Formula; Symmetry; System; experimental value; Functional; Calculated bandgap [eV]
NiIrNa₂; R3m; -; -; LDA; 0.00
ordered Cd₀.₅Hg₀.₅S₀.₅Te₀.₅; R3m; -1.2% equibiaxial strain in (101̄0); -; HSE; 0.00
delafossite silver aluminium oxide; R3̄m; +1.5% equibiaxial strain in (101̄0); unstrained AgAlO2 (R-3m): optical gap 3.6 eV (powder, diffuse reflectance); evGW0@PBEsol; 2.48
OsAgCsO₄; I4̄; constrained to the CsNaOsO₄ lattice; -; HSE; 2.01